Calculated properties

[DFT-r2SCAN] TiSi2O6 (space group C2), +0.5% biaxial strain in the (100) plane: calculated lowest direct band-gap energy E_dir = 4.790 eV
[r2SCAN0] Ga5InSb6 (space group P3m1): calculated lowest direct band-gap energy E_dir = 1.323 eV
[GW (G₀W₀@PBE)] 1T-HfS2 (space group P-3m1), +1.5% shear strain between [1-100] and [0001]: calculated lowest direct band-gap energy E_dir = 2.797 eV
[HSE06@PBE] Se (space group P3121), +4.5% biaxial strain in the (0001) plane: calculated lowest direct band-gap energy E_dir = 1.622 eV; vs expt.: unstrained Se (P3221): smallest direct gap 1.95 eV (at an unstated temperature)